Simulation summary

At the LDA level, AgCl6LiPb2 (space group R3) shows an enthalpy of formation of -1.3 eV atom⁻¹. According to PBEsol, BaLaN (space group P4/nmm) has an enthalpy of formation of -0.8 eV atom⁻¹. According to r2SCAN, GeIn2O6Pt (space group R3) has an enthalpy of formation of -1.3 eV atom⁻¹. At the PET-OMAD-S+D3(BJ) (machine-learned potential) level, GaAl5P4Sb2 (space group Cm) shows an enthalpy of formation of -0.3 eV atom⁻¹. According to rVV10, MgCr2Cl6 (space group C2/m) has an enthalpy of formation of -1.4 eV atom⁻¹. Experiment gives KS (P-62m) a formation enthalpy of -432 kJ/mol for K2S2 (powder, 298.15 K, National Bureau of Standards selected value from evaluated thermochemical measurements). According to LDA, KS (space group P-62m) (remark: doubtful: it includes the strain energy of another functional's geometry) has an enthalpy of formation of -1.0 eV atom⁻¹. According to HSE06, GeZr (space group F-43m) (remark: doubtful: it includes the strain energy of another functional's geometry) has an enthalpy of formation of 0.2 eV atom⁻¹. According to PBEsol, CuInSn (space group P4mm) has an enthalpy of formation of 0.1 eV atom⁻¹. At the LDA level, CSe2 (space group Cmce) shows an enthalpy of formation of 0.9 eV atom⁻¹. At the HSE06 level, Al3MgRh4 (space group Cmmm) (remark: doubtful: it includes the strain energy of another functional's geometry) shows an enthalpy of formation of -1.3 eV atom⁻¹. At the r2SCAN level, As2B2GaN (space group P3m1) shows an enthalpy of formation of -0.3 eV atom⁻¹. According to revTPSS, CrMoO6 (space group P4/mmm) (remark: doubtful: it includes the strain energy of another functional's geometry) has an enthalpy of formation of -1.3 eV atom⁻¹. At the HSE06+D3(BJ) level, C8H6O2 (space group P21/c) shows an enthalpy of formation of -0.1 eV atom⁻¹. According to r2SCAN, Ge2Se5 (space group C2/m) has an enthalpy of formation of 0.0 eV atom⁻¹. According to BEEF-vdW, AlLa12Sn3 (space group P4/mmm) has an enthalpy of formation of -0.4 eV atom⁻¹. According to r2SCAN-L, Al4PtRu3 (space group Pmmm) (remark: doubtful: it includes the strain energy of another functional's geometry) has an enthalpy of formation of -0.8 eV atom⁻¹. According to MACE-MPA-0 (machine-learned potential), Pb3S4Se2Sn3 (space group P3m1) has an enthalpy of formation of -0.5 eV atom⁻¹. At the PBEsol level, OSnZn3 (space group Pm-3m) shows an enthalpy of formation of -0.1 eV atom⁻¹. According to r2SCAN, TaIrO4 (space group Pmn21) has an enthalpy of formation of -2.0 eV atom⁻¹. At the r2SCAN level, Al2C2Ta (space group Immm) shows an enthalpy of formation of 0.0 eV atom⁻¹. According to MACE-MPA-0 (machine-learned potential), C3Mo2NTi2 (space group R-3m) has an enthalpy of formation of -0.6 eV atom⁻¹. According to SCAN+rVV10, AsAu2GaSe4 (space group I-4) has an enthalpy of formation of 0.0 eV atom⁻¹. According to LDA, S2Te2Y3 (space group C2/m) (remark: doubtful: it includes the strain energy of another functional's geometry) has an enthalpy of formation of -1.8 eV atom⁻¹. According to MACE-MPA-0 (machine-learned potential), CoGeMnPt (space group F-43m) has an enthalpy of formation of -0.2 eV atom⁻¹. At the HSE06 level, NiV (space group I41/amd) (remark: doubtful: it includes the strain energy of another functional's geometry) shows an enthalpy of formation of -0.1 eV atom⁻¹. At the PBEsol level, HgPb4S5 (space group R-3m) shows an enthalpy of formation of -0.4 eV atom⁻¹. At the MACE-MPA-0 (machine-learned potential) level, Sc3BiO (space group Pm-3m) shows an enthalpy of formation of -1.4 eV atom⁻¹. At the r2SCAN level, BeCdO2 (space group I-42d) shows an enthalpy of formation of -2.0 eV atom⁻¹. At the PET-MAD-S 1.6+D3(BJ) (machine-learned potential) level, La2MgTe4 (space group R-3m) shows an enthalpy of formation of -1.5 eV atom⁻¹. According to SevenNet-0 (machine-learned potential), Cd2Te3Zn (space group Immm) has an enthalpy of formation of -0.3 eV atom⁻¹. According to RPA@PBEsol, Ga3Mn2 (space group P-3m1) (ferromagnetic) (remark: doubtful: it includes the strain energy of another functional's geometry) has an enthalpy of formation of -0.1 eV atom⁻¹. According to r2SCAN, As4La5P (space group Immm) has an enthalpy of formation of -1.9 eV atom⁻¹.